DFT results

HSE06 gives post-perovskite CaPtO3 (temperature: 300) a lattice thermal conductivity in its best direction at 300 K by the Boltzmann equation in HSE06 of 46.27 W/(m K), a mean lattice thermal conductivity with one isotope of each element at 300 K by the Boltzmann equation in HSE06 of 27.18 W/(m K), a share of the heat-carrying phonons' scattering that is by four-phonon collisions at 300 K by the Boltzmann equation in HSE06 of 5.0 %, a free path beyond which half of the heat is carried at 300 K by the Boltzmann equation in HSE06 of 46.9 nm, a lattice thermal conductivity along a at 300 K by the Boltzmann equation in HSE06 of 46.27 W/(m K) and a lattice thermal conductivity along b at 300 K by the Boltzmann equation in HSE06 of 11.51 W/(m K).
HSE06 gives ordered Mg0.5Zn0.5O (space group R-3m) (temperature: 300) a lattice thermal conductivity in its best direction at 300 K by the Boltzmann equation in HSE06 of 11.63 W/(m K), a mean lattice thermal conductivity with one isotope of each element at 300 K by the Boltzmann equation in HSE06 of 11.21 W/(m K), a share of the heat-carrying phonons' scattering that is by four-phonon collisions at 300 K by the Boltzmann equation in HSE06 of 10.6 %, a free path beyond which half of the heat is carried at 300 K by the Boltzmann equation in HSE06 of 17.7 nm, a lattice thermal conductivity along a at 300 K by the Boltzmann equation in HSE06 of 11.63 W/(m K) and a lattice thermal conductivity along b at 300 K by the Boltzmann equation in HSE06 of 11.63 W/(m K).
HSE06 predicts that Rb3Ca2W2O8(AsO4) (space group C2/c) (temperature: 300) has a lattice thermal conductivity in its best direction at 300 K by the Boltzmann equation in HSE06 of 1.08 W/(m K), a mean lattice thermal conductivity with one isotope of each element at 300 K by the Boltzmann equation in HSE06 of 0.87 W/(m K), a share of the heat-carrying phonons' scattering that is by four-phonon collisions at 300 K by the Boltzmann equation in HSE06 of 25.8 %, a free path beyond which half of the heat is carried at 300 K by the Boltzmann equation in HSE06 of 8.3 nm, a lattice thermal conductivity along a at 300 K by the Boltzmann equation in HSE06 of 0.94 W/(m K) and a lattice thermal conductivity along b at 300 K by the Boltzmann equation in HSE06 of 0.68 W/(m K).
HSE06 gives BaAgCuSiTe4 (space group P31) (temperature: 300) a lattice thermal conductivity in its best direction at 300 K by the Boltzmann equation in HSE06 of 0.58 W/(m K), a mean lattice thermal conductivity with one isotope of each element at 300 K by the Boltzmann equation in HSE06 of 0.57 W/(m K), a share of the heat-carrying phonons' scattering that is by four-phonon collisions at 300 K by the Boltzmann equation in HSE06 of 11.3 %, a free path beyond which half of the heat is carried at 300 K by the Boltzmann equation in HSE06 of 32.5 nm, a lattice thermal conductivity along a at 300 K by the Boltzmann equation in HSE06 of 0.58 W/(m K) and a lattice thermal conductivity along b at 300 K by the Boltzmann equation in HSE06 of 0.58 W/(m K).
Experimentally, MgAl2O4 (Fd-3m) has a thermal conductivity of 0.15 W/(cm K) (spinel, single crystal, 298 K). HSE06 predicts that magnesium aluminate spinel (space group Fd-3m) (temperature: 300, grain: 20) has a lattice thermal conductivity in its best direction at 300 K by the Boltzmann equation in HSE06 of 36.16 W/(m K), a mean lattice thermal conductivity with one isotope of each element at 300 K by the Boltzmann equation in HSE06 of 36.60 W/(m K), a share of the heat-carrying phonons' scattering that is by four-phonon collisions at 300 K by the Boltzmann equation in HSE06 of 2.6 %, a free path beyond which half of the heat is carried at 300 K by the Boltzmann equation in HSE06 of 88.4 nm, a lattice thermal conductivity along a at 300 K by the Boltzmann equation in HSE06 of 36.16 W/(m K) and a lattice thermal conductivity along b at 300 K by the Boltzmann equation in HSE06 of 36.16 W/(m K).
HSE06 gives Na2BaGa2O2N2 (space group P42/m) (temperature: 300) a lattice thermal conductivity in its best direction at 300 K by the Boltzmann equation in HSE06 of 9.95 W/(m K), a mean lattice thermal conductivity with one isotope of each element at 300 K by the Boltzmann equation in HSE06 of 5.77 W/(m K), a share of the heat-carrying phonons' scattering that is by four-phonon collisions at 300 K by the Boltzmann equation in HSE06 of 7.0 %, a free path beyond which half of the heat is carried at 300 K by the Boltzmann equation in HSE06 of 26.9 nm, a lattice thermal conductivity along a at 300 K by the Boltzmann equation in HSE06 of 3.62 W/(m K) and a lattice thermal conductivity along b at 300 K by the Boltzmann equation in HSE06 of 3.62 W/(m K).
HSE06 predicts that ZnIn2SnP4 (space group P-42m) (temperature: 300) has a lattice thermal conductivity in its best direction at 300 K by the Boltzmann equation in HSE06 of 44.55 W/(m K), a mean lattice thermal conductivity with one isotope of each element at 300 K by the Boltzmann equation in HSE06 of 47.25 W/(m K), a share of the heat-carrying phonons' scattering that is by four-phonon collisions in HSE06 at 300 K of 20 %, a free path beyond which half of the heat is carried at 300 K by the Boltzmann equation in HSE06 of 490.4 nm, a lattice thermal conductivity along a at 300 K by the Boltzmann equation in HSE06 of 44.05 W/(m K) and a lattice thermal conductivity along b at 300 K by the Boltzmann equation in HSE06 of 44.05 W/(m K).
HSE06 gives ramsdellite-type titanium dioxide a lattice thermal conductivity in its best direction at 300 K by the Boltzmann equation in HSE06 of 9.17 W/(m K).
HSE06 predicts that ZrCuSiAs-type LaZnAsO (temperature: 300) has a lattice thermal conductivity in its best direction at 300 K by the Boltzmann equation in HSE06 of 7.62 W/(m K), a mean lattice thermal conductivity with one isotope of each element at 300 K by the Boltzmann equation in HSE06 of 6.11 W/(m K), a share of the heat-carrying phonons' scattering that is by four-phonon collisions at 300 K by the Boltzmann equation in HSE06 of 6.0 %, a free path beyond which half of the heat is carried at 300 K by the Boltzmann equation in HSE06 of 20.2 nm, a lattice thermal conductivity along a at 300 K by the Boltzmann equation in HSE06 of 7.62 W/(m K) and a lattice thermal conductivity along b at 300 K by the Boltzmann equation in HSE06 of 7.62 W/(m K).
HSE06 gives Zn2SiS2 (space group Imm2) (temperature: 300) a lattice thermal conductivity in its best direction at 300 K by the Boltzmann equation in HSE06 of 12.44 W/(m K), a mean lattice thermal conductivity with one isotope of each element at 300 K by the Boltzmann equation in HSE06 of 11.71 W/(m K), a share of the heat-carrying phonons' scattering that is by four-phonon collisions at 300 K by the Boltzmann equation in HSE06 of 9.4 %, a free path beyond which half of the heat is carried at 300 K by the Boltzmann equation in HSE06 of 213.9 nm, a lattice thermal conductivity along a at 300 K by the Boltzmann equation in HSE06 of 12.44 W/(m K) and a lattice thermal conductivity along b at 300 K by the Boltzmann equation in HSE06 of 9.85 W/(m K).
HSE06 predicts that NiCo2(AsO4)2 (space group C2/m) (temperature: 300) (remark: without scattering by spins) has a lattice thermal conductivity in its best direction at 300 K by the Boltzmann equation in HSE06 of 10.09 W/(m K), a mean lattice thermal conductivity with one isotope of each element at 300 K by the Boltzmann equation in HSE06 of 9.09 W/(m K), a lattice thermal conductivity along a at 300 K by the Boltzmann equation in HSE06 of 8.91 W/(m K), a lattice thermal conductivity along b at 300 K by the Boltzmann equation in HSE06 of 8.23 W/(m K) and a lattice thermal conductivity along c at 300 K by the Boltzmann equation in HSE06 of 9.83 W/(m K).
HSE06 predicts that CuBe2AlO4 (space group P-3m1) (temperature: 300) has a lattice thermal conductivity in its best direction at 300 K by the Boltzmann equation in HSE06 of 101.39 W/(m K), a mean lattice thermal conductivity with one isotope of each element at 300 K by the Boltzmann equation in HSE06 of 88.98 W/(m K), a share of the heat-carrying phonons' scattering that is by four-phonon collisions at 300 K by the Boltzmann equation in HSE06 of 5.7 %, a free path beyond which half of the heat is carried at 300 K by the Boltzmann equation in HSE06 of 52.6 nm, a lattice thermal conductivity along a at 300 K by the Boltzmann equation in HSE06 of 101.39 W/(m K) and a lattice thermal conductivity along b at 300 K by the Boltzmann equation in HSE06 of 101.39 W/(m K).
HSE06 gives Tl2LuSc5Te10 (space group Pm) (temperature: 300) a lattice thermal conductivity in its best direction at 300 K by the Boltzmann equation in HSE06 of 0.63 W/(m K), a mean lattice thermal conductivity with one isotope of each element at 300 K by the Boltzmann equation in HSE06 of 0.38 W/(m K), a share of the heat-carrying phonons' scattering that is by four-phonon collisions at 300 K by the Boltzmann equation in HSE06 of 22.0 %, a free path beyond which half of the heat is carried at 300 K by the Boltzmann equation in HSE06 of 1.8 nm, a lattice thermal conductivity along a at 300 K by the Boltzmann equation in HSE06 of 0.29 W/(m K) and a lattice thermal conductivity along b at 300 K by the Boltzmann equation in HSE06 of 0.63 W/(m K).
HSE06 predicts that YZrONS (space group P-3m1) (temperature: 300) has a lattice thermal conductivity in its best direction at 300 K by the Boltzmann equation in HSE06 of 16.24 W/(m K), a mean lattice thermal conductivity with one isotope of each element at 300 K by the Boltzmann equation in HSE06 of 13.74 W/(m K), a share of the heat-carrying phonons' scattering that is by four-phonon collisions at 300 K by the Boltzmann equation in HSE06 of 3.9 %, a free path beyond which half of the heat is carried at 300 K by the Boltzmann equation in HSE06 of 30.8 nm, a lattice thermal conductivity along a at 300 K by the Boltzmann equation in HSE06 of 16.24 W/(m K) and a lattice thermal conductivity along b at 300 K by the Boltzmann equation in HSE06 of 16.24 W/(m K).
In the lab, AlTaO4 (C2/m) shows a thermal conductivity of 3.9 W/(m K) (polycrystal, 94.5% dense, 298 K, laser flash with DSC heat capacity). HSE06 predicts that aluminum tantalate (space group I41md) (temperature: 300) has a lattice thermal conductivity in its best direction at 300 K by the Boltzmann equation in HSE06 of 10.64 W/(m K), a mean lattice thermal conductivity with one isotope of each element at 300 K by the Boltzmann equation in HSE06 of 10.54 W/(m K), a share of the heat-carrying phonons' scattering that is by four-phonon collisions at 300 K by the Boltzmann equation in HSE06 of 6.8 %, a free path beyond which half of the heat is carried at 300 K by the Boltzmann equation in HSE06 of 37.9 nm, a lattice thermal conductivity along a at 300 K by the Boltzmann equation in HSE06 of 10.64 W/(m K) and a lattice thermal conductivity along b at 300 K by the Boltzmann equation in HSE06 of 10.64 W/(m K).
HSE06 predicts that MgGa2GeN4 (space group Pmn21) (temperature: 300) has a lattice thermal conductivity in its best direction at 300 K by the Boltzmann equation in HSE06 of 96.78 W/(m K), a mean lattice thermal conductivity with one isotope of each element at 300 K by the Boltzmann equation in HSE06 of 101.60 W/(m K), a share of the heat-carrying phonons' scattering that is by four-phonon collisions at 300 K by the Boltzmann equation in HSE06 of 2.5 %, a free path beyond which half of the heat is carried at 300 K by the Boltzmann equation in HSE06 of 454.2 nm, a lattice thermal conductivity along a at 300 K by the Boltzmann equation in HSE06 of 95.37 W/(m K) and a lattice thermal conductivity along b at 300 K by the Boltzmann equation in HSE06 of 91.40 W/(m K).
HSE06 predicts that LaGaTeO6 (space group P312) (temperature: 300) has a lattice thermal conductivity in its best direction at 300 K by the Boltzmann equation in HSE06 of 7.70 W/(m K), a mean lattice thermal conductivity with one isotope of each element at 300 K by the Boltzmann equation in HSE06 of 7.36 W/(m K), a share of the heat-carrying phonons' scattering that is by four-phonon collisions at 300 K by the Boltzmann equation in HSE06 of 4.1 %, a free path beyond which half of the heat is carried at 300 K by the Boltzmann equation in HSE06 of 33.1 nm, a lattice thermal conductivity along a at 300 K by the Boltzmann equation in HSE06 of 7.70 W/(m K) and a lattice thermal conductivity along b at 300 K by the Boltzmann equation in HSE06 of 7.70 W/(m K).
HSE06 predicts that BaSr2GaO4F (space group I4/mcm) has a lattice thermal conductivity in its best direction at 300 K by the Boltzmann equation in HSE06 of 2.49 W/(m K).
HSE06 gives LiCuO2 (space group P63/m) (temperature: 300) a lattice thermal conductivity in its best direction at 300 K by the Boltzmann equation in HSE06 of 71.87 W/(m K), a mean lattice thermal conductivity with one isotope of each element at 300 K by the Boltzmann equation in HSE06 of 26.00 W/(m K), a share of the heat-carrying phonons' scattering that is by four-phonon collisions at 300 K by the Boltzmann equation in HSE06 of 11.4 %, a free path beyond which half of the heat is carried at 300 K by the Boltzmann equation in HSE06 of 54.0 nm, a lattice thermal conductivity along a at 300 K by the Boltzmann equation in HSE06 of 2.49 W/(m K) and a lattice thermal conductivity along b at 300 K by the Boltzmann equation in HSE06 of 2.49 W/(m K).
HSE06 gives vanadium monoxide (space group Pmmn) (temperature: 300) (remark: without scattering by spins) a lattice thermal conductivity in its best direction at 300 K by the Boltzmann equation in HSE06 of 67.70 W/(m K), a mean lattice thermal conductivity with one isotope of each element at 300 K by the Boltzmann equation in HSE06 of 58.37 W/(m K), a lattice thermal conductivity along a at 300 K by the Boltzmann equation in HSE06 of 67.70 W/(m K), a lattice thermal conductivity along b at 300 K by the Boltzmann equation in HSE06 of 57.92 W/(m K) and a lattice thermal conductivity along c at 300 K by the Boltzmann equation in HSE06 of 49.38 W/(m K).
HSE06 predicts that Ba2ScSbO6 (space group Fm-3m) (temperature: 300) has a lattice thermal conductivity in its best direction at 300 K by the Boltzmann equation in HSE06 of 8.31 W/(m K), a mean lattice thermal conductivity with one isotope of each element at 300 K by the Boltzmann equation in HSE06 of 8.35 W/(m K), a share of the heat-carrying phonons' scattering that is by four-phonon collisions at 300 K by the Boltzmann equation in HSE06 of 7.9 %, a free path beyond which half of the heat is carried at 300 K by the Boltzmann equation in HSE06 of 54.5 nm, a lattice thermal conductivity along a at 300 K by the Boltzmann equation in HSE06 of 8.31 W/(m K) and a lattice thermal conductivity along b at 300 K by the Boltzmann equation in HSE06 of 8.31 W/(m K).
HSE06 gives calcite-type AlBO3 (space group R-3c) (temperature: 300) a lattice thermal conductivity in its best direction at 300 K by the Boltzmann equation in HSE06 of 42.96 W/(m K), a mean lattice thermal conductivity with one isotope of each element at 300 K by the Boltzmann equation in HSE06 of 42.74 W/(m K), a share of the heat-carrying phonons' scattering that is by four-phonon collisions at 300 K by the Boltzmann equation in HSE06 of 3.4 %, a free path beyond which half of the heat is carried at 300 K by the Boltzmann equation in HSE06 of 35.6 nm, a lattice thermal conductivity along a at 300 K by the Boltzmann equation in HSE06 of 42.96 W/(m K) and a lattice thermal conductivity along b at 300 K by the Boltzmann equation in HSE06 of 42.96 W/(m K).
HSE06 gives ZnSnTeO6 (space group P42nm) (temperature: 300) a lattice thermal conductivity in its best direction at 300 K by the Boltzmann equation in HSE06 of 14.54 W/(m K), a mean lattice thermal conductivity with one isotope of each element at 300 K by the Boltzmann equation in HSE06 of 14.73 W/(m K), a share of the heat-carrying phonons' scattering that is by four-phonon collisions at 300 K by the Boltzmann equation in HSE06 of 6.0 %, a free path beyond which half of the heat is carried at 300 K by the Boltzmann equation in HSE06 of 59.1 nm, a lattice thermal conductivity along a at 300 K by the Boltzmann equation in HSE06 of 14.21 W/(m K) and a lattice thermal conductivity along b at 300 K by the Boltzmann equation in HSE06 of 14.21 W/(m K).
In experiments on Si3N4 (P31c), the thermal conductivity is 59 W/(m K) (300 K). HSE06 gives α-silicon nitride (space group P31c) (temperature: 300) a lattice thermal conductivity in its best direction at 300 K by the Boltzmann equation in HSE06 of 176.27 W/(m K), a mean lattice thermal conductivity with one isotope of each element at 300 K by the Boltzmann equation in HSE06 of 148.95 W/(m K), a share of the heat-carrying phonons' scattering that is by four-phonon collisions at 300 K by the Boltzmann equation in HSE06 of 1.4 %, a free path beyond which half of the heat is carried at 300 K by the Boltzmann equation in HSE06 of 614.7 nm, a lattice thermal conductivity along a at 300 K by the Boltzmann equation in HSE06 of 129.93 W/(m K) and a lattice thermal conductivity along b at 300 K by the Boltzmann equation in HSE06 of 129.93 W/(m K).